DFT results

Tl3TeO3F3 in R3m; r2SCAN; calculated VBM–CBM gap 3.2 eV
copper(I) vanadate (Cu3VO4) in I-42m; HSE06; calculated VBM–CBM gap 1.8 eV [observed: optical gap = 1.17 eV (roughly, at an unstated temperature, by diffuse reflectance, on a powder)]
Ga2CuAgO4 in P-6m2; HSE06; calculated VBM–CBM gap 1.7 eV
Hg3SiS2F6 in P-3m1; HSE06+D3; calculated VBM–CBM gap 4.4 eV
Pt2CuO3 in Cccm; r2SCAN; calculated VBM–CBM gap 0.5 eV
SnIn8Hg2Se3S13 in R3m; HSE06; calculated VBM–CBM gap 1.0 eV
quartz-type gallium arsenate; HSE06; calculated VBM–CBM gap 5.4 eV
wolframite-type magnesium molybdate; HSE06; calculated VBM–CBM gap 4.0 eV [observed: MgMoO4 (C2/m): optical gap = 4.97 eV (the energy at which the edge's Urbach tails converge, from 100 to 500 K, by optical absorption, on a single crystal)]
AuAg3SiO4 in P-1; HSE06; calculated VBM–CBM gap 1.9 eV
W2Si2SeS7 in Pc; HSE06+D3; calculated VBM–CBM gap 2.4 eV
RbNbTeO6 in Ima2; r2SCAN; calculated VBM–CBM gap 3.1 eV
Bi7RuO32N8 in P2; HSE06; calculated VBM–CBM gap 2.4 eV
W3SeS5 in Cm; HSE06+D3; calculated VBM–CBM gap 1.3 eV
Al7Zn7AgGeP8S8 in R3m; r2SCANh; calculated VBM–CBM gap 1.6 eV
Y4O5Te in P-3m1; HSE06; calculated VBM–CBM gap 1.4 eV
Li4Mg2GeSi3Te4Se8 in P1; r2SCANh; calculated VBM–CBM gap 2.4 eV
BaLiNaGeO4 in I-4; HSE06; calculated VBM–CBM gap 5.6 eV
HfPb3O8 in C2/c; HSE06; calculated VBM–CBM gap 1.7 eV
Li3GaGeSe5 in Pna21; HSE06; calculated VBM–CBM gap 2.9 eV
gallium(III) sulfide (Ga2S3) in I-42d; DD-RSH-CAM with spin-orbit coupling; calculated VBM–CBM gap 3.2 eV [observed: Ga2S3 (monoclinic, Cc): band gap = 3.05 eV (single crystal, 300 K, thermoreflectance)]
IrBaSb2 in Cmcm; r2SCAN; calculated VBM–CBM gap 0.0 eV
Cs2S8O25 in P1; HSE06; calculated VBM–CBM gap 6.5 eV
TiHg10Ge4Te20 in I-4; HSE06; calculated VBM–CBM gap 1.1 eV
MoIn23Sc8S47Cl in P1; HSE06; calculated VBM–CBM gap 0.0 eV
CuRa4AsS3 in P63/mmc; HSE06; calculated VBM–CBM gap 1.3 eV
BaCaYCuTeSe3 in Cmc21; r2SCAN+rVV10; calculated VBM–CBM gap 1.2 eV
Hg5CdZn2S8 in P-42m; G0W0 with spin-orbit coupling; calculated VBM–CBM gap 1.1 eV
Ba3GeTe in Pnma; HSE06; calculated VBM–CBM gap 0.0 eV
Hf2N2Po in C2/c; HSE06; calculated VBM–CBM gap 1.4 eV
Zn7CdCu16Si7PoTe32 in P-42m; HSEsol; calculated VBM–CBM gap 1.1 eV
AlCu3SiSe5 in Cc; HSE06; calculated VBM–CBM gap 1.2 eV
Mo4Cu2O13 in P-1; r2SCAN; calculated VBM–CBM gap 0.6 eV